{"formula": "Ga3PAs2", "sg": "P3m1", "case": "under uniaxial strain of -1% in the [1-100] direction", "xc": "GFN1-xTB (tight binding)", "energy relative to the unstrained structure [meV/atom]": 0.651, "uniaxial stress σ (positive in tension) [GPa]": -0.900}
{"formula": "ordered In0.25Ga0.75As", "sg": "R3m", "case": "keeping the InGa3Sb4 lattice", "xc": "DFT-PBE", "average nearest-neighbour interatomic distance [angstrom]": 2.697, "average of the 4 shortest interatomic distances from the As site [angstrom]": 2.739}
{"formula": "BiS2", "sg": "C2/m", "case": "+1.6% uniaxial strain along [100]", "xc": "SCAN", "remark": "doubtful", "reciprocal of the direction-averaged inverse hole effective mass [mₑ]": 0.416}
{"formula": "ZrS2", "case": "sheet, +1.5% uniaxial strain along a shortest lattice vector", "xc": "GFN1-xTB (tight binding)", "energy relative to the unstrained structure [meV/atom]": 1.326, "uniaxial stress as force per unit width (positive for tension) [N/m]": 0.680}
{"formula": "VZrSe4", "sg": "Pc", "case": "under biaxial strain of +1.6% in the (001) plane", "xc": "DFT-PBEsol", "mean density of states in a window of roughly ±0.4 eV centred on EF [states/eV per atom]": 0.388, "spin polarisation near the Fermi level [%]": 72.71, "max. atomic spin moment ms [μB]": 1.264, "energy relative to the unstrained structure [meV/atom]": 3.746, "mean in-plane normal stress in the tension-positive convention [GPa]": 1.744}
{"formula": "AlTaTi2C2", "sg": "P63/mmc", "case": "under biaxial strain of -2.4% in the (0001) plane", "xc": "PET-OMat-S (machine-learned potential)", "energy relative to the unstrained structure [meV/atom]": 19.33, "mean in-plane normal stress in the tension-positive convention [GPa]": -10.34}
{"formula": "ScAg2", "sg": "I4/mmm", "xc": "DFT-r2SCAN", "remark": "doubtful: it includes the strain energy of another functional's geometry", "E_f [eV/atom]": -0.3}
{"formula": "nickelous oxide", "sg": "P42/mmc", "case": "keeping the CuO lattice", "xc": "DFT-PBEsol", "max. atomic spin moment ms [μB]": 0.000, "measured": "unstrained NiO (Fm-3m): ordered moment 1.81 μB (for Ni, neutron diffraction)"}
{"formula": "LaCN2Cl", "sg": "P21/m", "xc": "DFT-PBEsol", "computed energy gap [eV]": 3.3}
{"formula": "Pb3S2Se", "sg": "I4/mmm", "xc": "DFT-PBEsol", "C44 [GPa]": 18.33, "νH": 0.268, "polycrystalline longitudinal sound velocity [km s⁻¹]": 3.542, "transverse wave speed cT in a polycrystalline solid [km s⁻¹]": 1.995, "θD from the mean sound velocity [K]": 221.3}
{"formula": "zinc blende aluminium arsenide", "sg": "F-43m", "xc": "HSE06@PBE", "computed energy gap [eV]": 2.1, "measured": "band gap 2.23 eV (4 K)"}
{"formula": "barium metatitanate", "sg": "Amm2", "xc": "HSEsol", "computed lowest direct bandgap [eV]": 4.343, "measured": "BaTiO3 (tetragonal, P4mm): smallest direct gap 3.05 eV (single crystal, 298 K, from k^2 extrapolation, optical absorption edge)"}
{"formula": "Ge2SbGaTe5", "sg": "P3m1", "case": "under biaxial strain of -1.5% in the (0001) plane", "xc": "rev-vdW-DF2", "cell length a [angstrom]": 4.132, "c lattice constant [angstrom]": 17.04, "density [g cm⁻³]": 6.425, "average nearest-neighbour interatomic distance [angstrom]": 2.912, "smallest first-neighbour distance of tellurium [angstrom]": 2.763, "maximum first-shell bond length around tellurium [angstrom]": 3.171}
{"formula": "FeCaBaH6", "sg": "F-43m", "xc": "DFT-HSE06", "computed energy gap [eV]": 3.2}
{"formula": "Nb2ScKO6", "sg": "P4/mmm", "case": "at 5 GPa", "xc": "DFT-PBE", "mean atomic volume [Å^3/atom]": 12}
{"formula": "C15 Pt2Na", "sg": "Fd-3m", "case": "at 2.5 GPa", "xc": "DFT-PBE", "computed energy gap [eV]": 0.0}
{"formula": "CoLaSr3O6", "sg": "R-3c", "xc": "PBE+U", "E_f [eV/atom]": -2.8}
{"formula": "ordered Ge0.5Sn0.5O2", "sg": "F-43m", "xc": "PET-OMat-S (machine-learned potential)", "G_Hill [GPa]": 17.42, "aggregate Young's modulus Y (VRH) [GPa]": 49.10, "C11 [GPa]": 101.6, "C12 [GPa]": 84.63, "C44 [GPa]": 28.10, "νH": 0.409}
{"formula": "Mn2GeMoO7", "sg": "Cm", "xc": "PET-OMat-S (machine-learned potential)", "G_Hill [GPa]": 35.59, "aggregate Young's modulus Y (VRH) [GPa]": 95.03}
{"formula": "Ge3Hf3N8", "sg": "R-3m", "xc": "SevenNet-l3i5 (machine-learned potential)", "G_Hill [GPa]": 103.2, "aggregate Young's modulus Y (VRH) [GPa]": 260.7, "C11 [GPa]": 332.3, "C12 [GPa]": 107.4, "C13 [GPa]": 108.2, "C33 [GPa]": 340.9}
{"formula": "cubic perovskite NbCaO3", "sg": "Pm-3m", "xc": "DFT-PBE", "lowest Γ-point phonon frequency excluding acoustic modes (imaginary reported as negative) [cm-1]": -90.76}
{"formula": "Ag2S", "sg": "Fm-3m", "xc": "rSCAN", "remark": "without LO-TO splitting", "highest Γ-point phonon frequency [cm-1]": 76}
{"formula": "beta-cristobalite silicon(IV) oxide", "sg": "Fd-3m", "case": "under biaxial strain of +2% in the (110) plane", "xc": "DFT-PBE", "computed energy gap [eV]": 5.1, "measured": "unstrained SiO2 (phase not stated): band gap 9.0 eV (indirect)"}
{"formula": "Ni3Sn2Sb2", "sg": "C2/m", "case": "-1.5% uniaxial strain along [001]", "xc": "DFT (LDA)", "cell length a [angstrom]": 12.05, "lattice parameter b [angstrom]": 4.021, "c lattice constant [angstrom]": 5.091, "density [g cm⁻³]": 9.056, "average nearest-neighbour interatomic distance [angstrom]": 2.531, "smallest first-neighbour distance of nickel [angstrom]": 2.471}
{"formula": "NiPtFeMo", "sg": "P4mm", "xc": "WC", "magnetization M [μ_B/atom]": 0.8}
{"formula": "ordered LiTa0.5Nb0.5O3", "sg": "R-3", "case": "under biaxial strain of +1.6% in the (0001) plane", "xc": "DFT-PBEsol", "mean atomic volume [Å^3/atom]": 11}
{"formula": "ordered W0.5Mo0.5Co3", "sg": "P-6m2", "xc": "TPSS", "remark": "doubtful: it includes the strain energy of another functional's geometry", "E_f [eV/atom]": -0.1}
{"formula": "ordered In1.5Al0.5O3", "sg": "R3", "case": "applied [11-20]–[0001] shear of +1.5%", "xc": "DFT-PBE", "electron effective mass [mₑ]": 0.19}
{"formula": "CrTiMoN3", "sg": "P3m1", "xc": "DFT-PBE", "remark": "doubtful", "density [g cm⁻³]": 7.052, "average nearest-neighbour interatomic distance [angstrom]": 2.077, "cell length a [angstrom]": 2.942, "c lattice constant [angstrom]": 14.95, "average of the 6 shortest interatomic distances from the Mo site [angstrom]": 2.176}
{"formula": "ordered NaTa0.5Nb0.5O3", "sg": "R3", "xc": "DFT-PBE", "remark": "doubtful", "reciprocal of the direction-averaged inverse hole effective mass [mₑ]": 3.384}
{"formula": "Cs2KCrO3", "sg": "P213", "xc": "PBE+U", "max. atomic spin moment ms [μB]": 2.850}
{"formula": "SnGe3TeSe3", "sg": "Pm", "case": "+2.4% biaxial strain in the (001) plane", "xc": "rVV10", "electron effective mass [mₑ]": 0.26}